Q: What does HISS give for SrZnSeO5 (space group C2/c) (remark: without LO-TO splitting)?
A: The top zone-centre optical mode is 839 cm^-1.

Q: What does SevenNet-0 (machine-learned potential) give for PbNi2Sn2O7 (space group I4/mmm) (remark: not the ground state; without LO-TO splitting)?
A: The top zone-centre optical mode is 701 cm^-1.

Q: What does PBEsol give for Ag₂InSn (space group Amm2) (remark: without LO-TO splitting)?
A: The top zone-centre optical mode is 155 cm^-1.

Task: estimate the rVV10 result for orthorhombic SiS2 (space group Ibam) (-1.5% uniaxial strain along [100]) (remark: without LO-TO splitting).
Answer: top zone-centre optical mode 589 cm^-1
In experiments on unstrained SiS2 (bulk chain structure of edge-sharing tetrahedra, Ibam), the highest zone-centre phonon is 630 cm⁻¹ (Raman).

Q: What does HISS give for Zn₂Cu (space group P4/nmm) (-2.4% biaxial strain in the (001) plane) (remark: without LO-TO splitting)?
A: The top zone-centre optical mode is 215 cm^-1.

Q: What does PET-OMAD-S (machine-learned potential) give for ScAgS₂ (space group C2) (remark: without LO-TO splitting)?
A: The top zone-centre optical mode is 318 cm^-1.

Task: estimate the HSE06 result for NiCuZnAl (space group F4̄3m) (remark: without LO-TO splitting).
Answer: top zone-centre optical mode 286 cm^-1

Q: What does PBEsol give for NbAs (space group I4₁md) (+5.4% shear strain between [100] and [001]) (remark: without LO-TO splitting)?
A: The top zone-centre optical mode is 284 cm^-1.
In the lab, NbAs (I41md) shows a highest zone-centre phonon of 268 cm⁻¹ (at room temperature, by Raman spectroscopy, on a single crystal).